Calculated properties

- KLiCd3O4 [Cm], S substituting for O (site 1 of 4), 1 in 12: TASK theoretical widest gap near the Fermi level 2.106 eV, theoretical gap between filled and empty levels 2.106 eV
- Li₂O₃Si [Cmc2₁, No. 36], B on the Si site (B_Si), 1 in 6: DFT (r2SCAN) theoretical widest gap near the Fermi level 5.091 eV, theoretical gap between filled and empty levels 1.056 eV
- Ba₂N₂Zn [I4/mmm, No. 139]: PBE0 theoretical widest gap near the Fermi level 1.995 eV, theoretical gap between filled and empty levels 1.995 eV
- fergusonite O₄TaY [C2/c, No. 15], La on the Y site (La_Y), 25% La: DFT (r2SCAN) theoretical widest gap near the Fermi level 4.660 eV, theoretical gap between filled and empty levels 4.660 eV; vs measured: undoped O4TaY (C2/c): optical gap 5.0 eV (single crystal, absorption edge from Tauc plots of polarized transmittance)